First-principles data

Formula & Symmetry & System & Theory & Result & experiment \\
\hline
hexagonal Ta-Ti-Co compound TaTiCo₆ & P6̄m2, no. 187 & - & PBE & electronic DOS in a window of about ±0.2 eV centered on the Fermi energy 1.048 states/eV per atom & - \\
B1 AgF & - & biaxially strained by -0.5% in the (110) plane & PBEsol & density ρ 7.248 g/cm³; average nearest-neighbor distance 2.428 Å; shortest F–X distance (X in the first shell) 2.428 Å; maximum distance from F to its first-shell neighbors 2.447 Å; out-of-plane strain normal to (110) 1.071 % & unstrained AgF (Fm-3m): density 7.076 g/cm³ (293 K) \\
orthorhombic La₃NbO₇ (lanthanum niobium oxide) & Cmcm, no. 63 & biaxially strained by -3.6% in the (001) plane & r2SCAN & atomic volume 14 Å³/atom & unstrained La3NbO7 (Cmcm): volume 15.01 Å³/atom (diffraction) \\
TiVO3 & R3c & +1% biaxial strain in the (10-10) plane & r2SCAN & cell length c 14.18 Å; density ρ 4.700 g/cm³; average nearest-neighbor distance 1.955 Å; shortest O–X distance (X in the first shell) 1.929 Å; maximum distance from O to its first-shell neighbors 2.121 Å; out-of-plane strain normal to (101̄0) -1.018 % & - \\